Calculated properties

NaCl-type SrO, under uniaxial strain of -2.4% in the [111] direction by r²SCAN (remark: without LO-TO splitting) => highest optical phonon frequency at Γ 222 1/cm [experiment: unstrained SrO (Fm-3m): highest zone-centre phonon 224 cm⁻¹]
CaAu2In (P4/mmm) by GAM => elastic Debye temperature θ_D 180.7 K